BaCuO₂ (#63), (111) surface plane, top layer half a layer of Cu, then O; r2SCAN meta-GGA; surface energy σ 0.77 J m⁻²
Mn₃Si (#59), (001) surface plane, top layer Mn, then Si; r2SCAN meta-GGA; surface relaxation Δz of the outer Mn atoms (relative to the slab center, outward positive) 0.02 Å
CuZnF₄ (#15), (110) surface plane, top layer F, then half a layer of Cu and F, from the bulk band edges; HSE06 hybrid DFT; ionization potential 9.26 eV
Ge₄Se₃S (#31), (100) surface plane, top layer Ge₂Se₂, then Ge₂SeS, from the bulk band edges; r2SCAN meta-GGA; ionization potential 4.64 eV
IrSn₂ (#225); r2SCAN meta-GGA; average volume per atom 21.5 Å³ per atom; vs observed: volume = 21.22 Å³/atom (diffraction)
MgCdSi₂P₄ (#82), (110) surface plane, top layer P, then CdSi, from the bulk band edges; HSE06 hybrid DFT; ionization potential 6.03 eV
Er5Mg24 (I-43m), (100) surface, ending in 2 Mg over 2 Er; r2SCAN meta-GGA; surface energy σ 0.99 J m⁻²
SrGaTaO5 (C2/c), Li on Sr's site, in the growth that favours it most; r2SCAN with HSE06 band edges; energy of formation for net charge +2 with the electron chemical potential at the VBM 1.77 eV; energy of formation for net charge 0 with the electron chemical potential at the VBM 2.67 eV; energy of formation for net charge -1 with the electron chemical potential at the VBM 3.88 eV